BaCaCdSe₃ (Cmcm); HSE; computed least direct gap: 2.72 eV; computed band gap with spin-orbit coupling: 2.60 eV; density: 4.98 g/cm³; energy above competing phases: 47 meV/atom
Ba₃Sr₂Ta₄O₁₅ (P3̄m1); HSE; computed least direct gap: 4.47 eV
SrAl₂O₄ (strontium aluminate) (Pnma); HSE; computed least direct gap: 6.25 eV; computed band gap with spin-orbit coupling: 6.25 eV [measured: SrAl2O4 (P21): band gap = 6.5 eV, optical gap = 6.5 eV (onset of fundamental absorption in VUV spectra)]
In₂Ga₃As₃S₃ (Pmm2); HSE; computed least direct gap: 1.63 eV; computed band gap with spin-orbit coupling: 1.60 eV; density: 4.55 g/cm³; energy above competing phases: 27 meV/atom
Na4TeO5 (P-1); r²SCAN; computed least direct gap: 3.04 eV
γ-lithium thiophosphate; HSE; computed least direct gap: 3.93 eV
Li7Ti7Nb5O30 (P3); HSE; computed least direct gap: 4.04 eV
Ba6Fe8S15 (I4/m); HSE; computed least direct gap: 1.18 eV